GGA-PBE predicts that a sheet of MnFeCl4 has a theoretical E_g of 0.00 eV.
PBE+D3(BJ) predicts that NbWS2Se2 (#6) has a minimum first-shell coordination distance d_min of S of 2.422 angstrom and a distance from sulfur to the furthest atom in its first coordination sphere of 2.438 angstrom.
In the lab, unstrained PbHfO3 (perovskite, Pbam) shows a band gap of 3.4 eV (optical measurement). PW91 predicts that lead hafnate (PbHfO3) (#221) (in the unit cell of PbTiO3) has a theoretical E_g of 2.48 eV.
LDA (VWN) gives ordered Hf0.25Ti0.75Si2 (#44) (under +4.5% shear between [001] and [010]) a density of states within about 0.4 eV of the Fermi energy of 0.300 states/eV per atom.